| compound | space group | case | method | remark | result | experimental value |
|---|---|---|---|---|---|---|
| As2BIn(11-20) surface | R3m | 7.5 Å slab | LDA | - | EA 4.6 eV | - |
| 2H β-gallium selenide | - | 2D sheet, 1L | PBEsol+D3(BJ)+SOC | - | EA 3.9 eV | GaSe (phase not stated): electron affinity 3.35 eV |
| SrPd2As2 | I4/mmm | - | r2SCAN | - | formation energy from the elements -0.8 eV/atom | - |
| KNaI2 | R-3m | (11-20) surface, 9.4 Å film | PET-MAD-S 1.6 (machine-learned potential) | - | specific surface energy 0.2 J m⁻² | - |
| CoCu3 | Pmmm | - | PBEsol | - | electronic DOS in a window of about ±0.2 eV centered on the Fermi energy 0.846 states/eV per atom; Fermi velocity averaged over the Fermi surface 3.052 10⁵ m/s; spin polarization around the Fermi energy -62.85 %; highest spin magnetic moment among all atomic sites 1.463 Bohr magnetons | - |
| ordered Sn0.5Ge0.5N(010) surface | Ima2 | 3.8 Å slab | PBEsol | - | EA 4.1 eV | - |
| MoNW | Imma | - | PBEsol | - | cell volume per atom 12 Å³/atom | - |
| C3NbTa2 | Immm | - | PBE+rVV10L | - | electronic DOS in a window of about ±0.2 eV centered on the Fermi energy 0.321 states/eV per atom | - |
| Al2Cu | - | (100)-oriented film, thickness ~9 Å, Co replacing the outermost Al atoms | PBE | - | net magnetization 0.1 μB per atom | - |
| La2PtAu | Amm2 | - | PBEsol | - | theoretical energy band gap 0.0 eV | - |
| CsCl-type InPd(110) surface | - | 6.9 Å slab | PBEsol | - | mean nearest-neighbour distance 2.757 Å; z_max − z_min of the slab's atomic positions 4.866 Å; minimum distance between any two atoms 2.696 Å | - |
| HfS3Sn(010) surface | Pnma | 5.5 Å slab | PBEsol | - | valence band maximum below the vacuum level 5.8 eV | - |
| MgCd2PAs | P3m1 | - | PBEsol | - | G_VRH 23.35 GPa; Young's modulus E in the Hill approximation 62.36 GPa; C11 104.6 GPa; C12 55.63 GPa; C13 36.14 GPa; C33 104.8 GPa | - |
| HfZrO4 | Pmmn | (010) surface, 5.4 Å film | HSE06@PBE | - | theoretical lowest direct band-gap energy E_dir 4.337 eV | - |
| Pb2SeTe | R-3m | (11-20) surface, 9.0 Å film | TPSS | - | theoretical lowest direct band-gap energy E_dir 1.159 eV | bulk PbSe0.5Te0.5 (alloy, Fm-3m): band gap 0.3 eV (300 K, optical gap) |
| HfSeTe | - | P_Se defect in a sheet, biaxial strain ε∥ = +2.4%, P doping level 12.5% | PBE | - | work function 5.5 eV | - |
| cubic strontium titanate | - | - | HSE06 | - | theoretical energy band gap 3.3 eV | band gap 3.27 eV (perovskite) |
| calcite-type iron borate | R-3c | Si_B defect, x_Si = 12.5% | PBEsol | not the ground state | M_tot per cell 38.91 Bohr magnetons; highest spin magnetic moment among all atomic sites 3.781 Bohr magnetons | - |
| IrLi(11-20) surface | P-6m2 | 7.9 Å slab | PBEsol | - | electronic DOS in a window of about ±0.2 eV centered on the Fermi energy 0.794 states/eV per atom | - |
| Ni2AgSn | Fm-3m | (110) surface, 8.6 Å film | PBEsol | - | theoretical energy band gap 0.0 eV | - |
| AgAsO3 | R-3c | - | r2SCAN | - | cell parameter a 5.719 Å; c-axis length 15.88 Å; theoretical density 5.111 g/cm3; mean nearest-neighbour distance 1.814 Å; average distance from As to its 3 nearest neighbors 1.659 Å | - |
| Ga2Al3As2Sb2P | Cm | - | LDA | - | average electron effective mass 0.10 m_e | - |
| BaPtSb | P-6m2 | (11-20) surface, 4.5 Å film | PBEsol | - | work function 3.6 eV | - |
| ordered W0.6Mo0.4 | - | (100)-oriented film, slab thickness ca. 13 Å, Miller indices {211} in the underlying cubic lattice, Nb substitution at the outermost W positions | PBE | - | work function 3.6 eV | - |